Crystal	Symmetry	Functional	Cell volume per atom [Å³ per atom]	measured
VCrMnSi	F-43m	DFT-r2SCAN	12	-
ordered Ta0.5Nb0.5NiB	Amm2	DFT-r2SCAN	11	-
Y3In3Al2	Cmcm	DFT-r2SCAN	24	-
Ag3RuI2F6	C2/m	DFT-r2SCAN	20	-
AgClO4·H2O	Pbca	r2SCAN+rVV10	11	volume 11.98 Å³/atom (diffraction)
Ca3Ni6As5	Pmmn	DFT-r2SCAN	16	-
Cu7Ag	Pmmm	DFT-r2SCAN	12	-
Cs3AsTe3	C2/m	r2SCAN+rVV10	50	-